| formula | space group | case | method | remark | result | measured |
|---|---|---|---|---|---|---|
| Mg3CdSTe3 | R3m | - | r²SCAN | doubtful | hole mass (harmonic mean over directions) 0.438 m_e | - |
| monoclinic Cu1 H2 K1 | C2/m | - | RS-DDH | - | calculated smallest direct gap 3.276 eV | - |
| tetragonal Cd1 Mg2 S5 Zn2 | I-4m2 | +3% (001) biaxial strain, out-of-plane dimension fixed | DD-RSH-CAM | - | calculated band gap 3.85 eV | - |
| In3AlP4 | R3m | - | PBEsol | - | lattice constant a 4.083 Å; lattice constant c 40.03 Å; density 4.269 g/cm³; mean distance to the nearest neighbour 2.472 Å; shortest distance from P to its first shell of neighbours 2.358 Å; longest distance from P to its first shell of neighbours 2.556 Å | - |
| orthorhombic Mo1 Ru2 W3 | Cmmm | - | optB88-vdW | - | density of states within about 0.2 eV of the Fermi level 0.822 states/eV per atom | - |
| tetragonal Al2 Ca1 S4 | P-42m | - | HSE06 | - | lowest optical phonon at the zone centre (negative if imaginary) 100.7 cm⁻¹ | - |
| tetragonal Mg1 Rh4 Ti1 Zn2 | P4/mmm | - | r²SCAN+D3(BJ) | - | volume 13.6 Å³/atom | - |
| CdCu4 | I4/m | - | PET-OMAD-S (machine-learned potential) | - | volume 12.9 Å³/atom | - |
| orthorhombic Pd1 Ti5 | Cmmm | uniaxial strain ∥ [100]: +3% | r²SCAN | - | volume 16.6 Å³/atom | - |
| tetragonal Al2 Cu1 W1 | P4/mmm | - | PET-OMAD-S (machine-learned potential) | - | shear modulus (Hill average) 79.02 GPa; Young's modulus (Hill average) 203.0 GPa; elastic constant C11 217.4 GPa; elastic constant C12 119.2 GPa; elastic constant C13 128.3 GPa; elastic constant C33 229.8 GPa | - |
| cubic K6 O1 Te2 | Fm-3m | - | r²SCAN+D3(BJ)-ATM | without LO-TO splitting | top optical phonon 343 cm-1 | - |
| rhombohedral Cd1 Mg1 S3 Zn1 | R3m | - | PET-OMAD-S (machine-learned potential) | without LO-TO splitting | top optical phonon 360 cm-1 | - |
| β-V2O5 | - | (001) plane strained biaxially by -2.4% | HSE06+D3(BJ) | without LO-TO splitting | top optical phonon 1167 cm-1 | unstrained V2O5 (P21/m): highest zone-centre phonon 1017 cm⁻¹ (powder, Raman spectroscopy) |
| hexagonal B1 Pt2 | P63/mmc | +2.25% (0001) biaxial strain, out-of-plane dimension fixed | PBEsol+SOC | - | density of states within about 0.2 eV of the Fermi level 0.573 states/eV per atom | - |
| hexagonal C3 Ca3 Se1 | P-6m2 | uniaxial strain ∥ [0001]: -1.5% | PBEsol | without LO-TO splitting | top optical phonon 1733 cm-1 | - |
| orthorhombic Hg1 S1 Si1 | Pmn21 | - | PBEsol | - | density 7.037 g/cm³; mean distance to the nearest neighbour 2.511 Å; lattice constant a 3.285 Å; lattice constant b 7.323 Å; lattice constant c 5.115 Å; mean distance from the S site to its 5 nearest neighbours 2.614 Å | - |
| CdLa3Y2 | P4/mmm | - | PBEsol | - | bulk modulus 37 GPa | - |
| triclinic Hg4 S5 Se3 Zn4 | P1 | - | Stillinger-Weber (force field) | - | bulk modulus 70 GPa | - |
| cubic Be1 Te1 | F-43m | (111) plane strained biaxially by +0.5% | PBEsol on HSE06 bands+SOC | - | electron mobility at 300 K (mean over directions) 358.3 cm²/(V s); electron mobility at 300 K (in the strained plane, on average) 365.8 cm²/(V s); electron mobility at 300 K (normal to the strained plane) 343.5 cm²/(V s); hole mobility at 300 K (mean over directions) 509.9 cm²/(V s); hole mobility at 300 K (in the strained plane, on average) 403.6 cm²/(V s); hole mobility at 300 K (normal to the strained plane) 722.5 cm²/(V s) | unstrained Be1 Te1 (zincblende, F-43m): hole mobility 20 cm²/(V s) (298 K) |
| In3AlAs2SbP | Cm | - | WC | doubtful: it includes the strain energy of another functional's geometry | energy of mixing from In3AlAs2Sb2 and In3AlAs2P2 in the Cmm2 structure 14.81 meV/atom | - |
| monoclinic Ca1 In2 Mg2 N4 | Cm | - | PET-MAD-S 1.6 (machine-learned potential) | without LO-TO splitting | top optical phonon 661 cm-1 | - |
| tetragonal BaMoO4 | - | (001) plane strained biaxially by +1.5% | r²SCAN | - | energy relative to the unstrained cell 2.397 meV/atom; mean in-plane stress, positive in tension 1.495 GPa | - |
| TiO2 | Pna21 | on the lattice of GeO2 | r²SCAN | without LO-TO splitting | top optical phonon 920 cm-1 | unstrained TiO2 (rutile, P42/mnm): highest zone-centre phonon 826 cm⁻¹ (Raman-active B2g mode) |
| CuAl4InO8 | R3m | - | SevenNet-0 (machine-learned potential) | - | bulk modulus 183 GPa | - |